With PBEsol, we obtain for monoclinic ZnYSiN3 (Cc, No. 9) a volume of 12.2 Å³/atom.

With LDA, we obtain for hexagonal ordered AlSe0.5S0.5 (P63mc, No. 186) a volume of 22.4 Å³/atom.

Calculations on monoclinic ordered In0.625Al0.375Te (C2, No. 5) with PET-OMat-S (machine-learned potential) yield a volume of 32.3 Å³/atom.

Calculations on monoclinic ordered InAl2.5Ga0.5NAs3 (Cm, No. 8) with PET-OMAD-S (machine-learned potential) yield a volume of 20.5 Å³/atom.

Calculations on monoclinic Ru5Ta2Ti3 (P2/m, No. 10) with PBEsol yield a volume of 14.7 Å³/atom.

Calculations on orthorhombic ordered Hf0.5Ti0.5Si2 (F222, No. 22) with PBEsol yield a volume of 14.8 Å³/atom.

Calculations on monoclinic ordered Sn0.5Si0.5O2 (P2, No. 3) with r²SCAN+rVV10 yield a volume of 14.2 Å³/atom.

Calculations on tetragonal BiMgLi2 (P4/mmm, No. 123) with PET-OMat-S (machine-learned potential) yield a volume of 21.2 Å³/atom.

With r2SCAN, we obtain for monoclinic ordered Sn0.25Ge0.75O2 (P2, No. 3) a volume of 9.8 Å³/atom.

Calculations on orthorhombic Ta2O5 (Pmmn, No. 59) with PBEsol yield a volume of 13.8 Å³/atom. When Ta2O5 (Pmmm) is measured, the volume is 12.73 Å³/atom (diffraction).

Calculations on triclinic ordered MgSn0.5Si0.25Ge0.25N2 (P1, No. 1) with r2SCAN yield a volume of 12.5 Å³/atom.

With LDA, we obtain for orthorhombic ZrPbO3 (Amm2, No. 38) a volume of 14.1 Å³/atom. Experimentally, it has a volume of 14.36 Å³/atom (diffraction).

Calculations on trigonal Sc2YN3 (P-3m1, No. 164) with PET-OMat-S (machine-learned potential) yield a volume of 12.6 Å³/atom.

With LDA, we obtain for monoclinic PdSeO3 (P21/m, No. 11) a volume of 13.6 Å³/atom. Measurements on it find a volume of 15.14 Å³/atom (193 K, diffraction).

With MACE-MPA-0+D3(BJ) (machine-learned potential), we obtain for In5GaP6 (Pm) a volume of 25.0 Å³/atom.

Calculations on rhombohedral Sc4SbAs3Se8Te4 (R3m, No. 160) with LDA yield a volume of 24.1 Å³/atom.

Calculations on tetragonal SnHgCaSr (I-4m2, No. 119) with PET-MAD-S 1.6 (machine-learned potential) yield a volume of 29.9 Å³/atom.

With PBE, we obtain for cubic Ag (Fm-3m, No. 225) a volume of 17.8 Å³/atom. Experiment gives it a volume of 16.87 Å³/atom (diffraction).

With PBE, we obtain for TiGe2O6 (C222) a volume of 18.1 Å³/atom.

With MACE-MPA-0 (machine-learned potential), we obtain for monoclinic ordered Ge0.5Sn0.5O (Cm, No. 8) (remark: doubtful: it relaxed to a cell whose proportions differ from the given one's by over 8%) a volume of 17.9 Å³/atom.

Calculations on Mn2FeCo3P3 (Amm2) with PET-OMat-S (machine-learned potential) yield a volume of 11.2 Å³/atom.

With MACE-MPA-0 (machine-learned potential), we obtain for SnGeO4 (P2/c) a volume of 10.9 Å³/atom.

With MACE-MPA-0 (machine-learned potential), we obtain for orthorhombic CsO3Cl (Pmn21, No. 31) (remark: doubtful: it relaxed to a cell whose proportions differ from the given one's by over 8%) a volume of 22.8 Å³/atom. When CsO3Cl (R3m) is measured, the volume is 19.67 Å³/atom (298 K, diffraction).

Calculations on orthorhombic K4Ag2SbBi (Amm2, No. 38) with PET-MAD-S 1.6 (machine-learned potential) yield a volume of 34.9 Å³/atom.